{"formula": "1T-HfSe2", "sg": "P-3m1", "case": "at 1 GPa", "xc": "evGW0@r2SCAN", "theoretical direct gap Eg,dir [eV]": 2.451, "measured": "HfSe2 (1T, P-3m1) at ambient pressure: smallest direct gap 2.02 eV (reflectivity)"}